{"formula": "CoNi2Ru2Si10", "sg": "R3m, no. 160", "case": "at 12 GPa", "xc": "r2SCAN meta-GGA", "mean atomic volume [Å³/atom]": 12.8}
{"formula": "GeO6SiSn", "sg": "P1, no. 1", "xc": "rigid-ion Morse (force field)", "mean atomic volume [Å³/atom]": 16.2}
{"formula": "zinc-blende CdSe", "sg": "F-43m", "case": "-1.5% biaxial strain in the (111) plane", "xc": "Stillinger-Weber (force field)", "mean atomic volume [Å³/atom]": 27.1, "experimental value": "unstrained CdSe (P63mc): volume 28.05 Å³/atom (diffraction)"}
{"formula": "AlIn3N4", "sg": "Pm, no. 6", "xc": "DFT (PBE)", "mean atomic volume [Å³/atom]": 14.5}
{"formula": "titanium aluminide (TiAl)", "sg": "P4/nmm, no. 129", "case": "uniaxial [100] strain of -0.5%", "xc": "r2SCAN meta-GGA", "mean atomic volume [Å³/atom]": 16.3}
{"formula": "fluorite-type cobalt disilicide", "xc": "PW91", "mean atomic volume [Å³/atom]": 13.0, "experimental value": "volume 12.87 Å³/atom (diffraction)"}
{"formula": "TiTaC2", "sg": "R3m", "case": "-1% biaxial strain in the (0001) plane", "xc": "PET-MAD-S 1.6 (machine-learned potential)", "mean atomic volume [Å³/atom]": 13.4}
{"formula": "GeSn", "sg": "F-43m, no. 216", "xc": "DFT (PBE)", "mean atomic volume [Å³/atom]": 30.1}
{"formula": "Cr2O3", "sg": "R-3c", "case": "-1.5% uniaxial strain along [0001]", "xc": "MACE-MPA-0 (machine-learned potential)", "mean atomic volume [Å³/atom]": 10.2, "experimental value": "unstrained Cr2O3 (R-3c): volume 9.62 Å³/atom (diffraction)"}
{"formula": "Mo3N4W", "sg": "P63mc, no. 186", "xc": "PET-MAD-S 1.6 (machine-learned potential)", "mean atomic volume [Å³/atom]": 10.1}
{"formula": "Cs2CuSbF6", "sg": "P4/mmm", "case": "at 10 GPa", "xc": "PET-OMAD-S (machine-learned potential)", "mean atomic volume [Å³/atom]": 15.5}
{"formula": "GeO8Si2Ti", "sg": "P3m1, no. 156", "case": "at 5 GPa", "xc": "PET-OMAD-S (machine-learned potential)", "mean atomic volume [Å³/atom]": 18.9}
{"formula": "Hg4Se5Zn", "sg": "R3m, no. 160", "case": "uniaxial [0001] strain of -2%", "xc": "DFT (PBE)", "mean atomic volume [Å³/atom]": 29.3}
{"formula": "B2 NiAl", "sg": "Pm-3m", "case": "+2% uniaxial strain along [111]", "xc": "EAM (force field)", "mean atomic volume [Å³/atom]": 13.5, "experimental value": "unstrained NiAl (Pm-3m): volume 11.96 Å³/atom (diffraction)"}
{"formula": "PbSiGe2", "sg": "P-4m2", "case": "P222 order", "xc": "DFT (PBE)", "mean atomic volume [Å³/atom]": 27.1}
{"formula": "K3O8Ta", "sg": "I-42m, no. 121", "xc": "r2SCAN meta-GGA", "mean atomic volume [Å³/atom]": 15.0}
{"formula": "TiMoIr3Co3", "sg": "P-4m2", "case": "+2% biaxial strain in the (001) plane", "xc": "LAK", "mean atomic volume [Å³/atom]": 13.6}
{"formula": "Hf3Se5Te", "sg": "P3m1, no. 156", "xc": "PBE+D3(BJ)", "mean atomic volume [Å³/atom]": 24.9}
{"formula": "B2 ErMg", "xc": "DFT (PBEsol)", "mean atomic volume [Å³/atom]": 27.4, "experimental value": "volume 26.54 Å³/atom (diffraction)"}
{"formula": "AuInO2", "sg": "P3m1", "xc": "PBE+D3(BJ)", "mean atomic volume [Å³/atom]": 16.5}
{"formula": "potassium hexachlorostannate (K2SnCl6)", "sg": "Fm-3m, no. 225", "case": "uniaxial [110] strain of -1.2%", "xc": "PET-MAD-S 1.6 (machine-learned potential)", "mean atomic volume [Å³/atom]": 27.6, "experimental value": "unstrained K2SnCl6 (Fm-3m): volume 27.64 Å³/atom (diffraction)"}
{"formula": "Ag3Bi2K3", "sg": "P-6m2, no. 187", "xc": "DFT-LDA", "mean atomic volume [Å³/atom]": 28.1}
{"formula": "β-silicon nitride", "case": "uniaxial [11-20] strain of +1.2%", "xc": "DFT (PBEsol)", "mean atomic volume [Å³/atom]": 10.5, "experimental value": "unstrained Si3N4 (P63/m): volume 10.40 Å³/atom (295 K, diffraction)"}
{"formula": "aluminum chloride (AlCl3)", "sg": "P321, no. 150", "xc": "r2SCAN meta-GGA", "mean atomic volume [Å³/atom]": 21.1, "experimental value": "AlCl3 (C2/m): volume 22.09 Å³/atom (diffraction)"}
{"formula": "CoMnNi6", "sg": "P4/mmm, no. 123", "case": "uniaxial [001] strain of -0.5%", "xc": "SevenNet-l3i5 (machine-learned potential)", "mean atomic volume [Å³/atom]": 11.1}
{"formula": "bcc indium", "xc": "DFT (PBEsol)", "mean atomic volume [Å³/atom]": 25.4, "experimental value": "In (I4/mmm): volume 25.49 Å³/atom (diffraction)"}
{"formula": "Al10MoNi", "sg": "P312, no. 149", "xc": "EAM (force field)", "mean atomic volume [Å³/atom]": 16.4}
{"formula": "AsIn6N5", "sg": "Cm, no. 8", "xc": "PET-MAD-S 1.6 (machine-learned potential)", "mean atomic volume [Å³/atom]": 17.3}
{"formula": "Ga4SSe2Te", "sg": "P3m1, no. 156", "case": "-1.2% (0001) biaxial strain", "xc": "PBE+D3(BJ)", "mean atomic volume [Å³/atom]": 24.6}
{"formula": "WTaAl6", "sg": "C2/m", "xc": "DFT (PBE)", "mean atomic volume [Å³/atom]": 15.6}
{"formula": "LaSc2AlO6", "sg": "Pmn21", "xc": "r2SCAN meta-GGA", "mean atomic volume [Å³/atom]": 12.0}
{"formula": "Mo2NiPt", "sg": "P2/m, no. 10", "xc": "MACE-MPA-0 (machine-learned potential)", "mean atomic volume [Å³/atom]": 14.5}